Simulation summary

tetragonal Fe₂CoMn₂Ni in P4mm (on the lattice of Fe2CoPt2Ni) was studied in MACE-MPA-0 (machine-learned potential), where its wavenumber of the lowest-lying optical phonon at the Brillouin zone centre (negative if imaginary) equals 79.31 cm^-1.
In the lab, unstrained LuPd2Sn (Fm-3m) shows an electron–phonon coupling constant of 0.58 (polycrystal, by McMillan's formula, inverted McMillan formula from Tc and the Debye temperature). LuPd2Sn in Fm-3m (+2.25% shear strain between [001] and [110]) was studied in PBEsol, where its wavenumber of the lowest-lying optical phonon at the Brillouin zone centre (negative if imaginary) equals 73.28 cm^-1, its EPC constant λ equals 0.783 and its electron MFP at 300 K equals 3.958 nm.
cubic PtCu₂ in Fm3̄m was studied in EAM (force field), where its wavenumber of the lowest-lying optical phonon at the Brillouin zone centre (negative if imaginary) equals 191.2 cm^-1.
MoRuAu in I4mm was studied in HSE06, where its wavenumber of the lowest-lying optical phonon at the Brillouin zone centre (negative if imaginary) equals 93.47 cm^-1.